{"formula": "Cs2GeSe3", "sg": "No. 12", "xc": "ensemble Monte Carlo (on r2SCAN's valleys corrected by HSE06)", "maximum drift velocity of electrons [10⁷ cm/s]": 0.23, "field at which electrons reach 90% of their maximum velocity [kV/cm]": 810, "electron mobility along the field by Monte Carlo [cm²/(V s)]": 4, "mean energy of electrons at 20 kV/cm [eV]": 0.048, "mean velocity of electrons over their first 50 nm at 20 kV/cm [10⁷ cm/s]": 0.01, "drift velocity of electrons at 20 kV/cm [10⁷ cm/s]": 0.0082}
{"formula": "beta-FeBiO3", "sg": "No. 62", "xc": "r2SCAN", "volume [Å³ per atom]": 12, "expt.": "FeBiO3 (R3c): volume = 12.40 Å³/atom (10 K, diffraction)"}
{"formula": "InHfPd2", "sg": "No. 225", "case": "(110) face", "xc": "LDA", "surface energy [J/m²]": 1.6}
{"formula": "Rh3Y7", "sg": "No. 186", "xc": "r2SCAN", "bulk modulus [GPa]": 61}
{"formula": "CdHgTe2", "sg": "No. 160", "case": "(11-20) face", "xc": "r2SCAN+rVV10", "ionization energy [eV]": 5.3}
{"formula": "Al3InSb4", "sg": "No. 215", "xc": "HSEsol", "electronic permittivity": 10.66, "lowest optical vibration at Γ [cm⁻¹]": 54, "highest vibration at Γ, with the longitudinal shift [cm⁻¹]": 337}
{"formula": "PtBaSi", "sg": "No. 198", "xc": "r2SCAN", "magnetic moment [μB per atom]": 0.0}
{"formula": "KPO2F2", "sg": "No. 62", "xc": "HSE06", "calculated band gap [eV]": 7.4}
{"formula": "PuBi2", "sg": "Cmcm", "xc": "r2SCAN+rVV10", "largest atomic moment [μB]": 5.22, "lead of parallel spins over the best other order [meV per magnetic atom]": -40}
{"formula": "SnMgHo", "sg": "No. 139", "xc": "r2SCAN, for the best-conducting or the mean polarisation", "remark": "above a zero of ε1 at 1.46 eV that is too damped to count", "energy of the lowest plasmon for the best-conducting or the mean polarisation [eV]": 13.74}
{"formula": "WAl2O6", "sg": "No. 136", "xc": "HSE06", "calculated band gap [eV]": 3.1}
{"formula": "PN2H", "sg": "No. 19", "xc": "HSE06", "calculated least direct gap [eV]": 6.20}
{"formula": "SnV8", "sg": "No. 139", "xc": "Ziman's formula (on r2SCAN's electron-phonon coupling, with PBEsol's spin-orbit correction)", "rise of the phonon-limited resistivity with temperature at 300 K in r2SCAN, with any correction for spin-orbit coupling [% per K]": 0.376}
{"formula": "NdMo6Se8", "sg": "R-3", "xc": "r2SCAN+rVV10", "formation energy [eV per atom]": -0.9}
{"formula": "Ta2Co6B", "sg": "Fm-3m", "xc": "r2SCAN", "bulk modulus [GPa]": 241}
{"formula": "Sc2AsSe", "sg": "Imma", "xc": "r2SCAN", "bulk modulus [GPa]": 89}
{"formula": "B2 TlMg", "xc": "Ziman's formula (on r2SCAN's electron-phonon coupling, with PBEsol's spin-orbit correction)", "rise of the phonon-limited resistivity with temperature at 300 K in r2SCAN, with any correction for spin-orbit coupling [% per K]": 0.339}
{"formula": "TlTeF5", "sg": "No. 62", "xc": "r2SCAN+rVV10", "volume [Å³ per atom]": 17, "expt.": "volume = 17.93 Å³/atom (diffraction)"}
{"formula": "Gd2O3", "sg": "No. 206", "xc": "HSE06, on the structure from r2SCAN", "electronic permittivity in HSE06": 3.74, "expt.": "electronic permittivity = 4.41 (square of refractive index)"}
{"formula": "Zr2HfN4", "sg": "No. 62", "xc": "r2SCAN+rVV10", "calculated least direct gap [eV]": 1.41}
{"formula": "Zr2Cd", "sg": "I4/mmm", "xc": "r2SCAN", "width of the hyperbolic range of photon energy [eV]": 0.00, "chroma C*": 4, "lightness L*": 79, "redness a*": 3, "yellowness b*": -2, "least plasma energy over polarisations [eV]": 3.89}
{"formula": "TlKSiSe3", "sg": "No. 12", "xc": "r2SCAN+rVV10", "electrons' distance to the next band at their edge [eV]": 1.34, "holes' least distance to the next band, among the states near their edge [eV]": 0.12, "hole mass in the lightest direction [mₑ]": 0.52, "hole mass in the heaviest direction [mₑ]": 3.45, "distance from the holes' edge to the other spin's [eV]": 0.00, "holes' distance to the next band at their edge [eV]": 0.31}
{"formula": "Ga7InAs8", "sg": "No. 216", "xc": "strained cells' levels (r2SCAN, without spin-orbit coupling)", "holes' deformation potential [eV]": 2.1}
{"formula": "Al2CaO4", "sg": "No. 227", "xc": "r2SCAN", "calculated least direct gap [eV]": 5.30}
{"formula": "TaInBi2O7", "sg": "No. 74", "xc": "r2SCAN", "volume [Å³ per atom]": 14}
{"formula": "ScZr3O", "sg": "Pm-3m", "xc": "isotropic Eliashberg theory in r2SCAN", "superconducting temperature by isotropic Eliashberg theory [K]": 7.0}
{"formula": "Nb2O13Se4", "sg": "No. 7", "xc": "at 0 K, r2SCAN", "largest clamped Pockels coefficient r [pm/V]": 21.94, "largest clamped n³r over the permittivity along the field [pm/V]": 12.10, "clamped n³r in the best direction [pm/V]": 190.2}
{"formula": "KO3", "sg": "No. 140", "xc": "HSE06, on the structure from r2SCAN, of the electrons alone, at long wavelengths", "birefringence": 0.198, "refractive index": 1.496}
{"formula": "γ-PbGe4O9", "xc": "r2SCAN", "lattice thermal conductivity in its best direction at 300 K by the Boltzmann equation in r2SCAN [W/(m K)]": 4.89}
{"formula": "HfTi4N", "sg": "C2/c", "case": "(10-1) surface", "xc": "PBEsol", "work function [eV]": 3.5}
{"formula": "Nb5Ge3B", "sg": "No. 193", "case": "(10-10) face", "xc": "r2SCAN", "work function [eV]": 4.6}
{"formula": "cubic BaF2", "sg": "Fm-3m", "xc": "r2SCAN", "lattice thermal conductivity along a at 300 K by the Boltzmann equation in r2SCAN [W/(m K)]": 7.96, "lattice thermal conductivity along b at 300 K by the Boltzmann equation in r2SCAN [W/(m K)]": 7.96, "lattice thermal conductivity along c at 300 K by the Boltzmann equation in r2SCAN [W/(m K)]": 7.96, "free path beyond which half of the heat is carried at 300 K by the Boltzmann equation in r2SCAN [nm]": 49.5, "mean lattice thermal conductivity with one isotope of each element at 300 K by the Boltzmann equation in r2SCAN [W/(m K)]": 7.99, "share of the heat-carrying phonons' scattering that is by four-phonon collisions at 300 K by the Boltzmann equation in r2SCAN [%]": 8.6, "expt.": "thermal conductivity = 0.109 W/(cm K) (single crystal, 305 K)"}